[AM05] B1 zinc oxide, uniaxial ε_[001] = +1%, ε_⊥ = 0 (remark: without LO-TO splitting): highest zone-center phonon frequency = 242 cm⁻¹ [measured: unstrained ZnO (P63mc): highest zone-centre phonon = 551.7 cm⁻¹ (single crystal, 10 K, inelastic neutron scattering)]
[PET-OMat-S (machine-learned potential)] Zr2PdAl3 [R-3m], +3% uniaxial strain along [1-100] (remark: without LO-TO splitting): highest zone-center phonon frequency = 421 cm⁻¹
[HSE06+D3] Bi2STeBr2 [P3m1], on the lattice of Bi2STeCl2 (remark: without LO-TO splitting): highest zone-center phonon frequency = 251 cm⁻¹
[PBEsol] AlSiCN [P3m1] (remark: without LO-TO splitting): highest zone-center phonon frequency = 792 cm⁻¹
[PBEsol] InHCl [Immm], at the lattice parameters of InHBr (remark: without LO-TO splitting): highest zone-center phonon frequency = 4165 cm⁻¹
[PBEsol] In5Ga2Sb7 [I-4m2] (remark: without LO-TO splitting): highest zone-center phonon frequency = 204 cm⁻¹
[r2SCAN] Ti₂ZnSn [P4/mmm] (remark: without LO-TO splitting): highest zone-center phonon frequency = 296 cm⁻¹
[GFN1-xTB (tight binding)] B2PN [I-42d] (remark: without LO-TO splitting): highest zone-center phonon frequency = 897 cm⁻¹
[r2SCAN] Cu₂InAlS₃Se [P1] (remark: without LO-TO splitting): highest zone-center phonon frequency = 422 cm⁻¹
[PBEsol] Ti₄VIr₃ [I4/mmm] (remark: without LO-TO splitting): highest zone-center phonon frequency = 348 cm⁻¹
[HSE06] Ti₃HfCN₃ [P4/mmm] (remark: without LO-TO splitting): highest zone-center phonon frequency = 737 cm⁻¹
[HSE06] Hf₂MoPt [P4/mmm] (remark: without LO-TO splitting): highest zone-center phonon frequency = 205 cm⁻¹
[PBEsol] Ca2PtO4 [Pbam] (remark: without LO-TO splitting): highest zone-center phonon frequency = 591 cm⁻¹
[HSE06] YSc₂AlN₄ [R3̄m], +1.6% biaxial (101̄0) strain at constant perpendicular cell length (remark: without LO-TO splitting): highest zone-center phonon frequency = 681 cm⁻¹
[r2SCAN] K₃Li₃P₂ [R3̄m] (remark: without LO-TO splitting): highest zone-center phonon frequency = 562 cm⁻¹
[PBEsol] Nb₄Au [C2/m] (remark: without LO-TO splitting): highest zone-center phonon frequency = 216 cm⁻¹
[r2SCAN+D3(BJ)] LuSb₂O₄Cl [P4/mmm], +2.4% isotropic strain within the (100) plane (remark: without LO-TO splitting): highest zone-center phonon frequency = 574 cm⁻¹
[LDA] La3N2 [R-3m] (remark: without LO-TO splitting): highest zone-center phonon frequency = 358 cm⁻¹
[HSE06] In₃AlP₃Sb [Pmm2], +3% isotropic strain within the (100) plane (remark: without LO-TO splitting): highest zone-center phonon frequency = 358 cm⁻¹
[HSE06+D3(BJ)] Nb₂CP₂ [C2/m] (remark: without LO-TO splitting): highest zone-center phonon frequency = 680 cm⁻¹
[PET-OMat-S (machine-learned potential)] AlCo3Pt2 [P2/m], on the lattice of FeCo3Pt2 (remark: without LO-TO splitting): highest zone-center phonon frequency = 342 cm⁻¹
[PET-OMat-S (machine-learned potential)] SrHfNiAs2 [I-4m2], on the lattice of SrTiNiAs2 (remark: without LO-TO splitting): highest zone-center phonon frequency = 255 cm⁻¹
[PBEsol] Li₂Sn₂BrCl₅ [P1] (remark: without LO-TO splitting): highest zone-center phonon frequency = 294 cm⁻¹
[r2SCAN] ScZr2MgN [P4/mmm], +2.4% biaxial strain in the (001) plane (remark: without LO-TO splitting): highest zone-center phonon frequency = 536 cm⁻¹